DFT results

- diamond cubic elemental tin: GFN1-xTB (tight binding) GH 17.69 GPa, polycrystalline Young's modulus (Hill) 48.24 GPa, C11 74.46 GPa, C12 50.86 GPa, C44 23.21 GPa, VRH Poisson's ratio 0.363 [experimental value: C11 = 69 GPa (cubic, single crystal), C12 = 29.3 GPa (gray tin, 300 K), C44 = 36.2 GPa (gray tin); Sn (I41/amd): shear modulus = 18.4 GPa (cast), Young's modulus = 50 GPa (293 K, annealed), Poisson's ratio = 0.36]
- orthorhombic ferrous disulfide, +1% biaxial strain in the (001) plane: r2SCAN lowest optical phonon frequency at Γ (imaginary shown as negative) 208.8 1/cm
- Zr3Cu4Ge2 [P-62m], +1% uniaxial strain along [1-100]: PET-MAD-S 1.6 (machine-learned potential) atomic volume 15.8 Å³/atom
- tetragonal Al3As2Sb [I-4m2, #119]: PBE+D3 conduction-band effective mass 0.12 mₑ